Simulation summary

* trigonal GeSb₄Se₇ (space group P3̄m1), +1.5% uniaxial deformation along [11̄00]: PBE0-1/3 (remark: doubtful) calculated band gap 1.2 eV
* Sn3HfS3Se5 (space group P3m1), -1% biaxial strain in the (0001) plane: HSE06 hybrid DFT calculated band gap 1.1 eV
* WCr2PtN (space group P4/mmm): r2SCAN meta-GGA calculated band gap 0.0 eV
* monoclinic Sn₃O₄ (space group P2₁/c), biaxial ε∥ = +1.5%, (100) plane: HSE06 hybrid DFT calculated band gap 2.6 eV [experiment: Sn3O4 (P21/c): band gap = 2.61 eV (nanostructure, diffuse reflectance)]
* tetragonal SrAu₂GaAl (space group I4̄m2): r2SCAN meta-GGA calculated band gap 0.0 eV
* rhombohedral ordered GeS₀.₂₅Te₀.₇₅ (space group R3m), biaxial ε∥ = +0.5%, (0001) plane: HSE06 hybrid DFT calculated band gap 0.4 eV
* tetragonal VNi₃Se₄ (space group P4̄2m): HSEsol calculated band gap 0.0 eV
* BeHg3SeTe3 (space group Amm2), at 3 GPa: HSE06 hybrid DFT calculated band gap 0.7 eV